Simulation summary

Q: What does LDA+SOC give for B2 AuCd (Pm3̄m) (+1.6% (001) biaxial strain)?
A: The density of states within about 0.2 eV of the Fermi level is 0.243 states/eV per atom and the mean Fermi velocity is 14.71 10⁵ m/s.

Task: estimate the SCAN result for Sn₂Pb₄C₃Ge₃ (P3m1) (remark: doubtful: it includes the strain energy of another functional's geometry).
Answer: formation energy 0.84 eV per atom

Q: What does DFT (PBE) give for CaMgB₈ (Pmn2₁) (-0.5% (001) biaxial strain)?
A: The longest distance from B to its first shell of neighbours is 1.873 Å and the strain normal to the (001) plane is 0.251 %.

Q: What does hybrid DFT (HSE06) give for SnS (Pnma) (-2.4% biaxial strain in the (010) plane)?
A: The theoretical smallest direct gap is 1.088 eV.
Measurements on unstrained SnS (orthorhombic, Pnma) find a smallest direct gap of 1.3 eV.

Task: estimate the DFT-LDA result for Co₃NiCu₃Zn (P6̄m2).
Answer: formation energy 0.07 eV per atom

Q: What does DFT (PBE) give for MnCoPtNi (Pmmm) (-1.5% biaxial strain in the (001) plane)?
A: The net magnetic moment is 1.08 μB per atom.

Task: estimate the rev-vdW-DF2 result for GaBNAs (P3m1) (lattice fixed to that of AlBNAs).
Answer: density of states within about 0.2 eV of the Fermi level 0.221 states/eV per atom

Q: What does rSCAN give for Cu₂GaAlSe₄ (I4̄) (-1.5% strain applied along the [001] axis)?
A: The hole mass (harmonic mean over directions) is 0.306 m_e.

Q: What does PET-MAD-S 1.6 (machine-learned potential) give for nitratine (NaNO3) (R-3c) (-1% uniaxial strain along [11-20])?
A: The volume is 12.1 Å³ per atom.
Experiment gives unstrained NaNO3 (R-3c) a volume of 12.69 Å³/atom (diffraction).

Q: What does PET-OMat-S+D3(BJ) (machine-learned potential) give for Cu2PbSnSe4 (I-4)?
A: The formation energy is -0.20 eV per atom.

Task: estimate the DFT (r2SCAN) result for CoNiAl2 (P4/mmm) (at 4 GPa).
Answer: density of states within about 0.2 eV of the Fermi level 0.509 states/eV per atom and mean Fermi velocity 4.046 10⁵ m/s

Q: What does PBE+D3(BJ) give for WVS3Te (P3m1)?
A: The density of states within about 0.2 eV of the Fermi level is 0.416 states/eV per atom, the spin polarisation near the Fermi level is -47.78 % and the largest spin moment on one atom is 0.617 μB.

Task: estimate the PBE+D3 result for SnZnO₂ (P4mm) (pressure: 2 GPa).
Answer: theoretical smallest direct gap 1.104 eV

Q: What does DFT (PBEsol) give for TiTaSi₂ (Pmm2)?
A: The density of states within about 0.2 eV of the Fermi level is 0.553 states/eV per atom.

Q: What does PBE+D3(BJ) give for Al₄S₃Se₃ (P2/m) (-0.75% strain applied along the [100] axis)?
A: The volume is 19.7 Å³ per atom.

Q: What does rSCAN give for Ni₂PdSn (Fm3̄m)?
A: The volume is 13.7 Å³ per atom.